First-principles data

Within DFT (PBEsol), rhombohedral TaNb$_{5}$C$_{6}$ (space group R32, rhombohedral) (-1% biaxial strain in the (0001) plane) is found to have a density of states within about 0.4 eV of the Fermi level of 0.416 states/eV per atom, an energy relative to the unstrained cell of 4.857 meV/atom and a mean in-plane stress, positive in tension of -5.996 GPa.

monoclinic NbSnPt$_{2}$S$_{8}$ (space group P2/m, monoclinic) was studied in HSE06 hybrid DFT, where its density of states within about 0.4 eV of the Fermi level equals 0.157 states/eV per atom.

Within optB88-vdW, orthorhombic V$_{11}$Mn (space group Immm, orthorhombic) is found to have a density of states within about 0.4 eV of the Fermi level of 1.451 states/eV per atom.

Ir2Ga5 (space group C2/c) (-1% uniaxial strain along [010]) was studied in r²SCAN+SOC, where its density of states within about 0.4 eV of the Fermi level equals 0.173 states/eV per atom.

Within rev-vdW-DF2, monoclinic Mn$_{2}$CAs$_{2}$O$_{2}$ (space group C2/m, monoclinic) is found to have a density of states within about 0.4 eV of the Fermi level of 0.271 states/eV per atom and a largest spin moment on one atom of 4.083 μB.

orthorhombic Mo$_{2}$As$_{2}$P (space group Imm2, orthorhombic) (Imm2 order with 10% unlike pairs) was studied in DFT-LDA, where its density of states within about 0.4 eV of the Fermi level equals 0.280 states/eV per atom.

triclinic Co$_{3}$RuNi$_{4}$Si$_{4}$ (space group P$\bar{1}$, triclinic) (+2% biaxial strain in the (100) plane) was studied in DFT (PBEsol), where its density of states within about 0.4 eV of the Fermi level equals 0.806 states/eV per atom, its energy relative to the unstrained cell equals 9.529 meV/atom and its mean in-plane stress, positive in tension equals 6.979 GPa.

Within r2SCAN meta-GGA, tetragonal Nb$_{4}$O$_{5}$ (space group P4$_{2}$/nmc, tetragonal) (-2.4% biaxial strain in the (110) plane) is found to have a density of states within about 0.4 eV of the Fermi level of 0.259 states/eV per atom, an energy relative to the unstrained cell of 20.70 meV/atom and a mean in-plane stress, positive in tension of -11.68 GPa.

Within r2SCAN meta-GGA, tetragonal WCr$_{2}$PtC (space group P4/mmm, tetragonal) (+0.5% biaxial strain in the (001) plane) is found to have a density of states within about 0.4 eV of the Fermi level of 0.684 states/eV per atom, a largest spin moment on one atom of 1.922 μB, an energy relative to the unstrained cell of 1.064 meV/atom and a mean in-plane stress, positive in tension of 2.527 GPa.

Within MS-B86bl, orthorhombic Hf$_{4}$CO (space group Pmm2, orthorhombic) is found to have a density of states within about 0.4 eV of the Fermi level of 0.442 states/eV per atom.

Within DFT-LDA, HfZrTiN3 (space group P2/m) is found to have a density of states within about 0.4 eV of the Fermi level of 0.352 states/eV per atom.

Within r2SCAN meta-GGA, tetragonal Zr$_{2}$MnIr$_{2}$CuAl$_{2}$ (space group P$\bar{4}$m2, tetragonal) (P-4m2 order with 100% unlike pairs) is found to have a density of states within about 0.4 eV of the Fermi level of 0.460 states/eV per atom.

Within rev-vdW-DF2, trigonal TiMo$_{3}$Se$_{2}$Te$_{6}$ (space group P3m1, trigonal) is found to have a density of states within about 0.4 eV of the Fermi level of 0.335 states/eV per atom.

Ni2Au3CuSn6 (space group P-31c) (at 4 GPa) was studied in r2SCAN meta-GGA, where its density of states within about 0.4 eV of the Fermi level equals 0.359 states/eV per atom.

Within rev-vdW-DF2, trigonal Zr$_{2}$Pt$_{2}$Se$_{5}$Te$_{3}$ (space group P3m1, trigonal) (-1.2% biaxial strain in the (0001) plane) is found to have a density of states within about 0.4 eV of the Fermi level of 0.334 states/eV per atom, an energy relative to the unstrained cell of 3.008 meV/atom and a mean in-plane stress, positive in tension of -1.618 GPa.

tetragonal CrAu$_{4}$ (space group I4/m, tetragonal) (spins parallel) was studied in DFT-LDA, where its density of states within about 0.4 eV of the Fermi level equals 0.652 states/eV per atom, its spin polarisation near the Fermi level equals 51.77 % and its largest spin moment on one atom equals 3.200 μB. Measurements on CrAu4 (Au4X structure, I4/m) find an ordered moment of 3.2 μB (for Cr, literature magnetic measurement).